We ran HSE06+D3(BJ) on Nb$_{2}$CSeTe (Cm) and found that its average volume per atom is 17.0 Å³/atom. We ran r2SCAN meta-GGA on NaNCO (R3m) (at 10 GPa) and found that its average volume per atom is 11.2 Å³/atom. Experimentally, NaNCO (R3m) at ambient pressure has a volume of 13.93 Å³/atom (diffraction). We ran PET-OMAD-S (machine-learned potential) on ordered Hg$_{0.2}$Zn$_{0.8}$Te (Imm2) and found that its average volume per atom is 29.2 Å³/atom. When the Rh-Ni-Cu-Al compound RhNiCuAl$_{3}$ (P4mm) is calculated with DFT (PBEsol), the average volume per atom is 12.6 Å³/atom.